First-principles data

PbSn2S3 (Immm) by SevenNet-0 (machine-learned potential) -> volume 25.7 Å³/atom
cubic Ag1 Ta3 (#223) by PBEsol -> volume 17.4 Å³/atom
Sr2Sn (Pnma) by r2SCAN -> volume 38.3 Å³/atom [experiment: volume = 37.94 Å³/atom (diffraction)]
SmPt2Zn2 (P4/mmm) by optPBE-vdW -> volume 19.9 Å³/atom
CoFe6Ni7 (P4/mmm) by PET-OMat-S (machine-learned potential) -> volume 11.1 Å³/atom
orthorhombic Cu1 Y1 (#63) by PBEsol -> volume 20.7 Å³/atom
beta-gallium(II) sulfide by PET-MAD-S 1.6+D3(BJ) (machine-learned potential) -> volume 21.3 Å³/atom [experiment: volume = 21.57 Å³/atom (diffraction)]
triclinic Ag2 S1 Se3 Si1 Zn1 (#1) by r2SCAN -> volume 23.1 Å³/atom
monoclinic Ge2 Si4 Ti3 (#5) by PBEsol -> volume 14.4 Å³/atom
HfMoWN3 (Imm2), at 5 GPa by PBEsol -> volume 10.8 Å³/atom
Pd2BiTe (P-6m2) by HISS -> volume 21.8 Å³/atom
tetragonal Ge1 I4 Na2 (#139) by r2SCAN -> volume 39.4 Å³/atom
rhombohedral As1 In1 P1 Sb1 (#160), at p = 4 GPa by r2SCAN+rVV10 -> volume 27.3 Å³/atom
orthorhombic Au1 Ni2 Pt2 Sc1 (#44), +1.6% (001) biaxial strain by PBEsol -> volume 14.9 Å³/atom
δ′-niobium nitride (#194) by optPBE-vdW -> volume 10.8 Å³/atom [experiment: volume = 10.55 Å³/atom (diffraction)]
monoclinic C$_4$H$_2$N$_4$S$_4$ (#15), at p = 3 GPa by rVV10 -> volume 12.5 Å³/atom [experiment: C4H2N4S4 (C2/c) at ambient pressure: volume = 15.05 Å³/atom (291 K, diffraction)]
tetragonal Cu1 Pd4 Pt3 (#139), at p = 15 GPa by PBEsol -> volume 13.6 Å³/atom
tetragonal B2 La2 N2 Pd1 Rh1 (#115) by HSE06 -> volume 14.1 Å³/atom
rhombohedral Au5 Sn1 (#155) by revTPSS -> volume 17.8 Å³/atom [experiment: volume = 17.88 Å³/atom (diffraction)]
Ti5MoCo4 (P4/mmm), +0.75% biaxial strain in the (001) plane by EAM (force field) -> volume 14.8 Å³/atom
trigonal Ag3 Co6 Ru1 (#156) by HSE06 (remark: doubtful) -> volume 14.4 Å³/atom
monoclinic Be2 Cd5 S1 Te6 (#8) by PET-OMat-S+D3(BJ) (machine-learned potential) -> volume 29.0 Å³/atom
cubic Br6 Cs2 K1 Y1 (#225), +1.2% (001) biaxial strain by PET-OMAD-S+D3(BJ) (machine-learned potential) -> volume 38.2 Å³/atom
tetragonal Ag1 Cr1 Li1 O4 (#82), [001] axis strained uniaxially by +1.2% by r2SCAN -> volume 14.5 Å³/atom
tetragonal Cu2 O2 Sr1 (#141), +1% (100) biaxial strain by PBEsol -> volume 14.5 Å³/atom
In4BP5 (R3m) by PBEsol -> volume 22.6 Å³/atom
rhombohedral Al2 N4 Sc1 Y1 (#160) by SevenNet-l3i5 (machine-learned potential) -> volume 10.7 Å³/atom
tetragonal Fe1 O4 Y2 (#139), at p = 2 GPa by r2SCAN -> volume 12.0 Å³/atom
orthorhombic Cu2 Se1 Te2 Ti1 (#36) by PBEsol -> volume 20.4 Å³/atom
tetragonal Cu4 Ti3 (#139) by PET-OMat-S (machine-learned potential) -> volume 14.0 Å³/atom [experiment: volume = 13.86 Å³/atom (diffraction)]
monoclinic Be1 Cd3 S2 Te2 (#6), +0.75% (001) biaxial strain by HSE06 -> volume 27.2 Å³/atom
trigonal Ba1 Br6 La1 Na1 (#143), +1% (0001) biaxial strain by HSE06 -> volume 31.2 Å³/atom